barium zirconium sulfide (C2/m) by DFT-HSE06 => calculated minimum direct energy gap 1.058 eV, directional harmonic mean hole mass ⟨1/mh*⟩⁻¹ 0.536 m_e; vs lab value: BaZrS3 (distorted perovskite, Pnma): band gap 1.81 eV (ceramic, 300 K, photoluminescence)
KRbNaInF6 (F-43m) by DFT-r2SCAN (remark: doubtful) => directional harmonic mean hole mass ⟨1/mh*⟩⁻¹ 3.228 m_e
Mg2CdS2Se (Cmc21) by AM05 => ΔHf -1.1 eV/atom
Mn4Al3Si (P4/mmm) by MACE-MPA-0 (machine-learned potential) (remark: doubtful: it relaxed to a cell whose proportions differ from the given one's by over 8%) => volume per atom 13 Å³ per atom